First-principles data

Calculations on GaSb (space group R-3m) with GGA-PBEsol yield an average volume per atom of 29 Å³/atom.

Calculations on TiCu₃LiSe₄ (space group P-43m, no. 215) with HSE06 hybrid DFT yield an average volume per atom of 21 Å³/atom.

Calculations on Ge2S2SeTe (space group P3m1) with rVV10 yield an average volume per atom of 23 Å³/atom.

With HISS, we obtain for Cr₄MnCaSe₈ (space group F-43m, no. 216) (+0.5% [111] uniaxial strain) an average volume per atom of 23 Å³/atom.

With DFT-LDA, we obtain for ScZrGa4 (space group F-43m) an average volume per atom of 16 Å³/atom.

With GGA-PBEsol, we obtain for Sn2Si3C3 (space group Pm) (+0.5% biaxial strain in the (100) plane) an average volume per atom of 15 Å³/atom.

Calculations on Ni₂CuLa₂ (space group Immm, no. 71) with vdW-DF3-opt1 yield an average volume per atom of 19 Å³/atom.

Calculations on TiHfSi₂S₈ (space group I-4m2, no. 119) with PET-OMat-S (machine-learned potential) yield an average volume per atom of 20 Å³/atom.

With SevenNet-l3i5 (machine-learned potential), we obtain for CuAgBr₆ (space group R-3, no. 148) (remark: doubtful: it relaxed to a cell whose proportions differ from the given one's by over 8%) an average volume per atom of 28 Å³/atom.

Calculations on GaS (space group R3m) (-1.5% biaxial strain in the (0001) plane) with rev-vdW-DF2 yield an average volume per atom of 21 Å³/atom. Experimentally, unstrained GaS (P63/mmc) has a volume of 21.57 Å³/atom (diffraction).

Calculations on RuCaP (space group P4/nmm, no. 129) with optB88-vdW yield an average volume per atom of 19 Å³/atom.

Calculations on Al₅AsSb₄ (space group R3m, no. 160) ((0001) in-plane biaxial strain of -1.6%) with r2SCAN meta-GGA yield an average volume per atom of 28 Å³/atom.

Calculations on ZrVCN (space group P4/nmm, no. 129) with BEEF-vdW yield an average volume per atom of 11 Å³/atom.

Calculations on Hg₃MgTe₄ (space group Amm2, no. 38) with revPBE0 yield an average volume per atom of 36 Å³/atom.

Calculations on ZrP (space group R3m) with rSCAN yield an average volume per atom of 19 Å³/atom. As measured, ZrP (Fm-3m) has a volume of 18.30 Å³/atom (diffraction).

With DFT-LDA, we obtain for ZnLaSi (space group P-6m2, no. 187) an average volume per atom of 21 Å³/atom.